Computed values

| Formula | Space group | System | Method | Remark | Result | measured |
|---|---|---|---|---|---|---|
| rhombohedral Rb2Y3BO4N2 | R-3m, #166 | - | an estimate of Ce³⁺'s light (r²SCAN+U ΔSCF and a learned potential's force constants) | - | estimated Stokes shift of Ce³⁺ 0.33 eV; estimated width of each of Ce³⁺'s two emission bands at 300 K 246 meV | - |
| orthorhombic ScCoSi (101) surface | Pnma, #62 | - | r²SCAN | on (101), nearest to Co | energy of CH4's fragments side by side in r2SCAN -0.50 eV | - |
| hexagonal rubidium fluoride | P63/mmc, #194 | no spin | r²SCAN | - | volume 22 Å³/atom | RbF (Fm-3m): volume 22.43 Å³/atom (diffraction) |
| monoclinic gallium iron oxide | C2/m, #12 | - | r²SCAN+U | - | largest atomic moment 3.99 μB; magnetisation 0.00 T; lead of parallel spins over the best other order -28 meV per magnetic atom | FeGaO3 (Pna21): ordered moment 3.9 μB (for Fe, Fe1 site); FeGaO3 (orthorhombic Pc2_1n, Pna21): saturation moment per atom 0.09 μB (ceramic, 5 K, vibrating sample magnetometry) |
| cubic Ti8Pt8Si7Sb | F-43m, #216 | - | PBEsol | - | mean surface energy of the equilibrium shape 1.69 J/m²; flatness of the equilibrium shape 1; elongation of the equilibrium shape 1; sphericity of the equilibrium shape 0.90; formation energy of a 5 nm particle -0.689 eV per atom | - |
| hexagonal Mg3In2Cl8 | P63mc, #186 | - | r²SCAN+rVV10 | - | shear modulus 9 GPa; Young's modulus 22 GPa | - |
| hexagonal CsGdO2 | P63/mmc, #194 | - | r²SCAN+rVV10 | - | magnetic moment 0.0 μB/atom | - |
| cubic CsAg | Pm-3m, #221 | - | r²SCAN+rVV10 | - | calculated band gap 0.0 eV | - |